At the r2SCAN level, Ru4GaAl4Ge (space group Pmma) shows an atomic volume of 13.7 Å3/atom.
At the r²SCAN+rVV10 level, Na$_{2}$PtTe$_{3}$ (space group C2/m) shows an atomic volume of 27.3 Å3/atom.
At the r2SCAN level, LaHf$_{2}$N$_{4}$ (space group Pnma) shows an atomic volume of 13.4 Å3/atom.
At the r²SCAN+U level, CaPbV$_{2}$O$_{8}$ (space group C2) shows an atomic volume of 13.3 Å3/atom.
At the HSE06 level, Bi$_{2}$ZrO$_{5}$ (space group Pnma) shows an atomic volume of 13.3 Å3/atom.
According to HSE06+D3, SiAsS (space group Pnna) has an atomic volume of 22.1 Å3/atom.
According to r2SCAN, Ta$_{5}$Nb$_{7}$ (space group Cmmm) has an atomic volume of 18.0 Å3/atom.
According to HSE06, LiCu2SbS4 (space group I-42m) has an atomic volume of 20.4 Å3/atom.
At the r²SCAN+rVV10 level, GaSiSe (space group R-3m) shows an atomic volume of 23.2 Å3/atom.
At the r2SCAN level, Sc$_{3}$Mg$_{2}$B$_{4}$F (space group P3m1) (no spin) shows an atomic volume of 13.6 Å3/atom.
According to r2SCAN, NaNbO$_{2}$ (space group P6$_{3}$/mmc) has an atomic volume of 10.9 Å3/atom. As measured, it has a volume of 11.01 Å³/atom (diffraction).
At the r2SCAN level, Pd9Te8 (space group Fm-3m) shows an atomic volume of 24.4 Å3/atom.
At the B3LYP level, MgCd11Zn11BeO24 (space group P1) shows an atomic volume of 14.1 Å3/atom.
According to r²SCAN+rVV10, Hg$_{5}$Cd$_{12}$GeSe$_{6}$S$_{12}$ (space group Cm) has an atomic volume of 26.3 Å3/atom.
According to r2SCAN, LiCu3Ti2O6 (space group C2/m) has an atomic volume of 11.0 Å3/atom.
According to r2SCAN, Co$_{2}$Au$_{4}$Al$_{2}$Si (space group I4/mmm) has an atomic volume of 14.2 Å3/atom.
At the r²SCAN+rVV10 level, Li$_{2}$Hg$_{3}$Cd$_{6}$GeTe$_{4}$Se$_{8}$ (space group P-4) shows an atomic volume of 29.1 Å3/atom.
At the r2SCAN level, ScNb2C2 (space group R-3m) shows an atomic volume of 13.6 Å3/atom.
At the r²SCAN+rVV10 level, Pb$_{3}$Bi$_{2}$S$_{6}$ (space group R-3m) shows an atomic volume of 26.2 Å3/atom. Experiment gives Pb3Bi2S6 (Cmcm) a volume of 25.89 Å³/atom (diffraction).
At the r²SCAN+rVV10 level, NaIr4GaAl2Ge (space group P4/nmm) shows an atomic volume of 15.4 Å3/atom.
At the r2SCAN level, W4B7N7S8 (space group P-6) shows an atomic volume of 14.6 Å3/atom.
According to SCAN, BaAcSiO$_{3}$N (space group Pnma) has an atomic volume of 15.0 Å3/atom.
According to r²SCAN+U, quadruple perovskite LaCu$_{3}$Fe$_{4}$O$_{12}$ has an atomic volume of 10.2 Å3/atom. In the lab, it shows a volume of 10.21 Å³/atom (100 K, diffraction).
According to r2SCAN, CsRb$_{5}$BaBi$_{4}$Zr$_{4}$O$_{18}$ (space group P2/m) has an atomic volume of 19.4 Å3/atom.
According to r2SCAN, Hf$_{4}$Ti$_{3}$In$_{2}$PbB$_{6}$N$_{2}$ (space group P3m1) has an atomic volume of 13.3 Å3/atom.
According to r2SCAN, HfTi5C4N2 (space group P3m1) has an atomic volume of 10.3 Å3/atom.
According to r²SCAN+rVV10, LaGdBi$_{14}$Te$_{16}$Se$_{16}$ (space group P1) has an atomic volume of 31.3 Å3/atom.
At the r2SCAN level, Ta6Ru6AsTe23 (space group Cm) shows an atomic volume of 27.2 Å3/atom.
According to r2SCAN, ruthenia (RuO$_{2}$) (space group Pbcn) has an atomic volume of 10.3 Å3/atom. Measurements on RuO2 (P42/mnm) find a volume of 10.45 Å³/atom (diffraction).
According to r2SCAN, KV2O5 (space group C2/m) has an atomic volume of 12.6 Å3/atom.
At the r2SCAN level, InAl$_{2}$As$_{3}$ (space group Cmc2$_{1}$) shows an atomic volume of 24.5 Å3/atom.
At the r²SCAN+rVV10 level, GeS (space group Pm) shows an atomic volume of 20.9 Å3/atom. When GeS (Pnma) is measured, the volume is 20.48 Å³/atom (diffraction).